First-principles data

Q: What does SCAN give for InSbGeTe<sub>4</sub> (R3m) (+1% biaxial strain in the (0001) plane)?
A: The computed smallest direct gap is 0.628 eV.

Q: What does optPBE-vdW give for Sr<sub>2</sub>HFCl<sub>2</sub> (P-4m2)?
A: The computed smallest direct gap is 4.493 eV.

Task: estimate the HSE06+D3 result for TiP<sub>2</sub>O<sub>6</sub>F<sub>2</sub> (P-3m1).
Answer: computed smallest direct gap 4.128 eV

Q: What does r²SCAN+D3(BJ) give for RbLiMgSe<sub>2</sub> (I-4m2)?
A: The computed smallest direct gap is 3.345 eV.

Q: What does DFT-r2SCAN give for Ag<sub>2</sub>HgSnS<sub>3</sub>Se (Cm)?
A: The computed smallest direct gap is 0.191 eV.

Task: estimate the DFT-HSE06 result for GaAl5As6 (C222).
Answer: computed smallest direct gap 2.119 eV

Q: What does DFT-HSE06 give for wurtzite boron phosphide (P6<sub>3</sub>mc) (+1.6% uniaxial strain along [11-20], other dimensions held)?
A: The computed smallest direct gap is 3.459 eV.
Measurements on BP (F-43m) find a smallest direct gap of 4.25 eV (film, photo- and electroreflectance).

Q: What does DD-r²SCANH give for TiSi3C4 (Pmm2) (+0.5% biaxial strain in the (001) plane)?
A: The computed smallest direct gap is 2.420 eV.

Task: estimate the vdW-DF-cx result for Ca<sub>3</sub>GeO (Imma) (remark: doubtful: the gap is so narrow that the bands may be crossed or inverted).
Answer: computed smallest direct gap 0.064 eV
Experiment gives Ca3GeO (Imma) a band gap of 0.8 eV (powder, diffuse reflectance).

Q: What does rSCAN give for YSc<sub>2</sub>InN<sub>4</sub> (I4/mmm) (+2% uniaxial strain along [110], other dimensions held)?
A: The computed smallest direct gap is 1.017 eV.

Task: estimate the DFT-PBEsol result for ZrNiGe half-Heusler (+1.5% biaxial strain in the (001) plane).
Answer: computed smallest direct gap 0.922 eV

Q: What does DD-RSH-CAM give for LiAgAl<sub>2</sub>Se<sub>4</sub> (I-42m)?
A: The computed smallest direct gap is 3.155 eV.

Task: estimate the DFT-PBEsol result for MgAl<sub>2</sub>O<sub>4</sub> (magnesium aluminate) (Imma) (on the lattice of MgGa2O4).
Answer: computed smallest direct gap 3.918 eV

Q: What does HSE06@PBE give for LiBeAs (P4/nmm) (-1.5% biaxial strain in the (100) plane)?
A: The computed smallest direct gap is 1.831 eV.

Q: What does DFT-HSE06 give for MgBe4S2Se3 (R3m)?
A: The computed smallest direct gap is 4.620 eV.

Q: What does DFT-r2SCAN give for NaTlCdTe<sub>2</sub> (C2/m)?
A: The computed smallest direct gap is 1.392 eV.